Simulation summary

In the lab, NiAs (P63/mmc) shows a formation enthalpy of -0.373 eV/atom (hexagonal, 298 K). With r²SCAN, we obtain for niccolite (nickel arsenide) a heat of formation of -0.29 eV/atom.
With r²SCAN, we obtain for beta-KSiH3 (space group Pnma) a heat of formation of -0.19 eV/atom.
Experimentally, CoSi2 (Fm-3m) has a formation enthalpy of -24.6 kcal/mol, or -0.356 eV/atom (298 K). With r²SCAN, we obtain for CoSi2 (space group I4/mcm) a heat of formation of -0.20 eV/atom.
In the lab, K2C2O4 (Pbam) shows a formation enthalpy of -1347 kJ/mol (powder, 298.15 K, solution calorimetry). Calculations on K2C2O4 (space group Pbam) with r²SCAN yield a heat of formation of -1.68 eV/atom.
With r²SCAN, we obtain for LiV$_2$N$_3$ (space group Cmcm, #63) a heat of formation of -1.13 eV/atom.
Calculations on CaSc$_2$O (space group R-3m, #166) (spin polarization neglected) with r²SCAN yield a heat of formation of -1.38 eV/atom.
With r²SCAN, we obtain for V3Fe (space group Fm-3m) a heat of formation of -0.06 eV/atom.
Calculations on LaFe4Sb12 (space group Im-3) with r²SCAN yield a heat of formation of -0.14 eV/atom.
Calculations on Ni$_2$Mo$_3$O$_8$ (space group P6$_3$mc, #186) with HSE yield a heat of formation of -1.80 eV/atom.
With r²SCAN, we obtain for AlSiP$_3$ (space group Pnma, #62) a heat of formation of -0.38 eV/atom.
With r²SCAN, we obtain for Th$_3$Pt$_5$ (space group P-62m, #189) a heat of formation of -1.32 eV/atom.
Calculations on TiIr (space group P4/mmm, #123) with r²SCAN yield a heat of formation of -0.93 eV/atom.
Calculations on CaSb2F8 (space group C2) with r2SCAN+rVV10 yield a heat of formation of -2.95 eV/atom.
When B4C (R-3m) is measured, the formation enthalpy is -71 kJ/mol (298 K). With r²SCAN, we obtain for B$_4$C (boron carbide) (space group Cm, #8) a heat of formation of -0.13 eV/atom.
With r²SCAN, we obtain for Ag$_2$BeSiS$_4$ (space group Pc, #7) a heat of formation of -0.66 eV/atom.
With HSE, we obtain for LiCrTiO$_4$ (lithium chromium titanate) (space group Imma, #74) a heat of formation of -2.73 eV/atom.